DFT results

Within PBE, γ-tungstia (-0.8% biaxial strain in the (001) plane) is found to have a calculated band gap of 1.47 eV. In the lab, unstrained WO3 (P21/c) shows a band gap of 2.7 eV. Within PBE, rock-salt sodium iodide (remark: without LO-TO splitting) is found to have a maximum zone-center phonon frequency (no LO-TO splitting) of 102 cm⁻¹. As measured, NaI (Fm-3m) has a highest zone-centre phonon of 115 cm⁻¹ (film, far-infrared transmission).